Computed values

r2SCAN gives Mn (Cmcm, no. 63) a cell volume per atom of 14.7 Å^3/atom. When Mn (I-43m) is measured, the volume is 12.21 Å³/atom (298 K, diffraction).